First-principles data

According to DFT-HSE06, CaGd2InS (P4/mmm) (remark: not the ground state) has an enthalpy of formation of -1.0 eV atom⁻¹. According to DFT (LDA), Ca2Mg2AsSe2Cl (Imm2) (remark: doubtful: it includes the strain energy of another functional's geometry) has an enthalpy of formation of -1.5 eV atom⁻¹. According to DFT-HSE06, AgCu5 (R32) (remark: doubtful: it includes the strain energy of another functional's geometry) has an enthalpy of formation of 0.1 eV atom⁻¹. At the DFT (LDA) level, L21 TiPd2In shows an enthalpy of formation of -0.6 eV atom⁻¹. At the SevenNet-0 (machine-learned potential) level, RbLiPtF6 (P312) shows an enthalpy of formation of -2.1 eV atom⁻¹. At the r2SCAN+rVV10 level, MgYScHfO6 (R3) shows an enthalpy of formation of -3.7 eV atom⁻¹. At the PET-OMAD-S+D3(BJ) (machine-learned potential) level, LuInN2 (I41/amd) shows an enthalpy of formation of -0.9 eV atom⁻¹. In the lab, CaTaN2 (R-3m) shows a formation enthalpy of -643.7 kJ/mol (powder, high-temperature oxide melt drop solution calorimetry). At the DFT-r2SCAN level, CaTaN2 (R-3m) shows an enthalpy of formation of -1.4 eV atom⁻¹. According to r2SCAN+D3(BJ), MgSiAs2 (Pna21) (remark: doubtful: it includes the strain energy of another functional's geometry) has an enthalpy of formation of -0.4 eV atom⁻¹. According to PET-MAD-S 1.6 (machine-learned potential), Hf4Al2CF (P-3m1) has an enthalpy of formation of -0.8 eV atom⁻¹. At the DFT-HSE06 level, Sn3AsO4F3 (R3) (remark: doubtful: it includes the strain energy of another functional's geometry) shows an enthalpy of formation of -1.7 eV atom⁻¹. According to PET-MAD-S 1.6 (machine-learned potential), InGa4P2As3 (R3m) has an enthalpy of formation of -0.4 eV atom⁻¹. Experimentally, ZrSiO4 (phase not stated) has a formation enthalpy of -2033.4 kJ/mol (298 K). At the SevenNet-l3i5 (machine-learned potential) level, ZrSiO4 (I-4m2) shows an enthalpy of formation of -2.7 eV atom⁻¹. At the mBEEF level, Nb4V2CN5 (P3m1) (remark: doubtful: it includes the strain energy of another functional's geometry) shows an enthalpy of formation of -1.0 eV atom⁻¹. At the DFT-HSE06 level, Mg2PdNi (P4/mmm) shows an enthalpy of formation of -0.5 eV atom⁻¹. At the DFT (LDA) level, FeGaGe (F-43m) shows an enthalpy of formation of -0.1 eV atom⁻¹. At the PET-OMAD-S (machine-learned potential) level, NbRu5 (P-62m) shows an enthalpy of formation of 0.0 eV atom⁻¹. According to DFT (LDA), Pb3GeO (Imma) (remark: doubtful: it includes the strain energy of another functional's geometry) has an enthalpy of formation of -0.3 eV atom⁻¹. At the DFT-PBEsol level, NbInSn (Cmcm) shows an enthalpy of formation of 0.0 eV atom⁻¹. According to DFT-r2SCAN, HfZr2NiRu2 (I4mm) has an enthalpy of formation of -0.6 eV atom⁻¹. At the DFT-PBEsol level, CdGePAs (I212121) shows an enthalpy of formation of -0.1 eV atom⁻¹. Experimentally, Nb2C (phase not stated) has a formation enthalpy of -45.4 kcal/mol, or -0.656 eV/atom (298 K). At the mBEEF level, beta-Nb2C shows an enthalpy of formation of -0.5 eV atom⁻¹. At the optB86b-vdW level, RbSrMgIn (F-43m) (remark: doubtful: it includes the strain energy of another functional's geometry) shows an enthalpy of formation of 0.0 eV atom⁻¹. At the DFT-r2SCAN level, Ca2CuAl7 (P4mm) shows an enthalpy of formation of -0.3 eV atom⁻¹. According to optB86b-vdW, InB4PSb2As2 (P1) (remark: doubtful: it includes the strain energy of another functional's geometry) has an enthalpy of formation of 0.2 eV atom⁻¹. At the r2SCAN+D3(BJ) level, BaInZn2Ge (Imm2) (remark: doubtful: it includes the strain energy of another functional's geometry) shows an enthalpy of formation of -0.4 eV atom⁻¹. At the DFT-HSE06 level, BeHg3S2Se2 (Fmm2) shows an enthalpy of formation of -0.4 eV atom⁻¹. According to rSCAN, ZrV2N (P4/nmm) (remark: doubtful: it includes the strain energy of another functional's geometry) has an enthalpy of formation of -1.0 eV atom⁻¹. At the PET-MAD-S 1.6 (machine-learned potential) level, Al5P2As2Sb (R3m) shows an enthalpy of formation of -0.5 eV atom⁻¹. According to BEEF-vdW, Ba2Pt2ZnCd (C2/m) has an enthalpy of formation of -0.7 eV atom⁻¹. According to r2SCAN+SOC, Cs2ZnF5 (P4/mmm) has an enthalpy of formation of -2.5 eV atom⁻¹. At the MS-PBEl level, Ti2NbSi2 (P4/mbm) shows an enthalpy of formation of -0.7 eV atom⁻¹.